Calculated properties

[revPBE] AlB2N3 (I-4m2), biaxial ε_∥ = +1.6%, (001) plane: atomic volume = 7.7 Å3/atom
[PET-OMat-S (machine-learned potential)] HfVCSi (P4/mmm): elastic stiffness c44 = 43.63 GPa, Hill-averaged Poisson ratio = 0.293, v_L (polycrystal) = 5.536 km s⁻¹, transverse elastic wave velocity in the polycrystal = 2.993 km s⁻¹, Θ_D (elastic) = 409.2 K
[DFT-PBEsol] wurtzite AlN (P6_3mc), biaxial ε_∥ = -1%, (0001) plane: atomic volume = 10.4 Å3/atom [lab value: unstrained AlN (P63mc): volume = 10.43 Å³/atom (diffraction)]
[DFT (LDA)] InNaS2 (R-3m): hole conductivity effective mass (directional harmonic mean) = 0.744 m₀
[DFT-PBEsol] Li2AuGe (F-43m): bulk modulus B_0 = 72 GPa
[DFT-PBEsol] fluorite-type H2La: elastic stiffness c44 = 47.45 GPa, direction-averaged ω_p = 3.932 eV, directionally averaged resistivity–mean free path product = 16.83 10⁻¹⁶ Ω m², Hill-averaged Poisson ratio = 0.289, v_L (polycrystal) = 4.542 km s⁻¹, transverse elastic wave velocity in the polycrystal = 2.476 km s⁻¹ [lab value: H2La (Fm-3m): plasma energy = 3.88 eV (film, ellipsometry)]
[DFT-PBEsol] B2GaN2P (I-4m2), (001) plane strained biaxially by +3.6%, remaining dimensions unchanged (remark: doubtful): average electron effective mass = 0.47 m₀
[DFT-PBEsol] tetragonal BaO2, 7.5 GPa: softest optical mode frequency at q = 0 (negative if unstable) = 205.7 cm-1, mean phonon thermal conductivity κ_ph at a temperature of 300 K = 8.811 W/m-K, lattice contribution to the thermal conductivity normal to the c axis at 300 K = 9.023 W/m-K, lattice thermal conductivity κ_L along c at 300 K = 8.388 W/m-K, average lattice thermal conductivity of the isotopically pure crystal at 300 K = 8.855 W/m-K